First-principles data

When CrCsCl3 (I4/mcm, no. 140) is calculated with r2SCAN+U+rVV10, the average volume per atom is 26.0 Å³ per atom. Experiment gives CrCsCl3 (P63mc) a volume of 28.38 Å³/atom (diffraction).
When AuNaO2 (Pmmm, no. 47) is calculated with DFT-r2SCAN, the formation enthalpy is -0.83 eV per atom.
We ran r2SCAN+rVV10 on ReNbLa2N6 (Pc, no. 7) and found that its calculated electronic band gap is 1.08 eV.
We ran DFT-HSE06 on Hg3BaSe4 (I222, no. 23) and found that its calculated electronic band gap is 1.74 eV.
We ran DFT-r2SCAN on BeMn2B2 (Cmmm, no. 65) and found that its maximum on-site magnetic moment is 2.29 μB and its magnitude of the spin polarization at the Fermi level is 0.0 %.
We ran DFT-r2SCAN on BaMgSi (Pnma) and found that its average volume per atom is 27.9 Å³ per atom. Experiment gives BaMgSi (P4/nmm) a volume of 27.88 Å³/atom (diffraction).
When Pd2BaAs2 (P4/nmm, no. 129) is calculated with DFT-r2SCAN, the formation enthalpy is -0.84 eV per atom.
When Hf2CrCN2 (P-3m1, no. 164) is calculated with DFT-r2SCAN, the incompressibility is 257 GPa.
When Ir4ErB4 (P42/nmc, no. 137) is calculated with DFT-PBE (remark: 4f moments left out), the net spin moment is 0.00 μ_B/atom.
We ran DFT-r2SCAN on PdCu3O4 (C2/c, no. 15) and found that its mass density is 6.69 g/cm³ and its E_coh is 4.12 eV per atom.
We ran DFT-r2SCAN on Rh3EuB2H2 (Cmmm, no. 65) and found that its formation enthalpy is -0.40 eV per atom.
When ReMnCl6 (P-31m, no. 162) is calculated with r2SCAN+U, the net spin moment is 0.00 μ_B/atom.